Calculated properties

| Crystal | Symmetry | expt. | Theory | Remark | Mean atomic volume [Å³/atom] |
|---|---|---|---|---|---|
| ScZrSnC | P63mc | - | PET-OMat-S (machine-learned potential) | - | 18.2 |
| monoclinic BaP3 | #12 | - | B3PW91 | - | 24.9 |
| HfTaPt2Si2 | Pmn21 | - | DFT (PBEsol) | - | 15.3 |
| CaSnS2 | P4/mmm | - | B3PW91 | - | 24.1 |
| tetragonal Zr2HfSiO8 | #82 | - | r2SCAN meta-GGA | - | 10.7 |
| orthorhombic Bi2S2Te | #69 | - | r2SCAN meta-GGA | - | 27.9 |
| CuAgAl2S3Te | P1 | - | DFT-LDA | - | 20.7 |
| monoclinic Sr5N2Se2 | #12 | - | DFT (PBEsol) | - | 25.7 |
| cubic Au4GeSb3 | #221 | - | r2SCAN meta-GGA | - | 22.4 |
| orthorhombic Ti3CN2 | #63 | - | r2SCAN meta-GGA | - | 9.7 |
| Cr3FeCo8 | Cm | - | MEAM (force field) | - | 11.2 |
| orthorhombic VAlFe2 | #22 | - | DFT (PBEsol) | doubtful | 11.6 |
| orthorhombic Al3B2N4P | #44 | - | DFT (PBEsol) | - | 9.7 |
| rhombohedral Ba2Sr2IrS6 | #155 | - | AM05 | - | 25.0 |
| orthorhombic Ti2NbNi3Cu3Al3 | #44 | - | DFT (PBEsol) | - | 13.0 |
| cubic MgZnPt6 | #225 | - | r2SCAN meta-GGA | - | 15.0 |
| monoclinic Cu4AlInS6 | #8 | - | DFT (PBEsol) | - | 18.5 |
| monoclinic Ti4Ru6Bi2SbAs | #8 | - | PET-OMAD-S+D3(BJ) (machine-learned potential) | - | 16.1 |
| γ-indium monoselenide | - | - | r²SCAN+D3(BJ) | - | 29.6 |
| tetragonal Cs2I3BrF2 | #107 | - | DFT-LDA | - | 34.2 |
| Ba2TbSbO6 | Fm-3m | volume 15.09 Å³/atom (diffraction) | MACE-MPA-0 (machine-learned potential) | - | 15.6 |
| monoclinic Bi2In2Te3S3 | #6 | - | r²SCAN+D3(BJ) | - | 28.9 |
| tetragonal Nb2Ru3 | #139 | - | r2SCAN meta-GGA | - | 15.6 |
| triclinic Cd4ZnSe4S | #1 | - | HSE06 hybrid DFT | - | 27.0 |
| monoclinic Ca2Ni3O8 | #12 | - | SevenNet-0 (machine-learned potential) | - | 11.5 |
| ZnTeMoO6 | P21212 | volume 13.16 Å³/atom (293 K, diffraction) | PET-MAD-S 1.6+D3(BJ) (machine-learned potential) | - | 12.9 |
| trigonal Lu2CAt2 | #164 | - | r²SCAN+D3(BJ) | - | 26.7 |
| monoclinic Al5GaP2As4 | #5 | - | DFT (PBEsol) | - | 17.5 |
| orthorhombic Au2Ag | #62 | - | MACE-MPA-0 (machine-learned potential) | - | 18.0 |
| monoclinic CaBiO2Cl | #11 | - | DFT (PBEsol) | - | 19.4 |
| Sc4Ni6SnGe3 | Pm | - | r2SCAN meta-GGA | - | 15.3 |
| monoclinic Cu2SiTe3 | #8 | - | HSE06 hybrid DFT | - | 26.3 |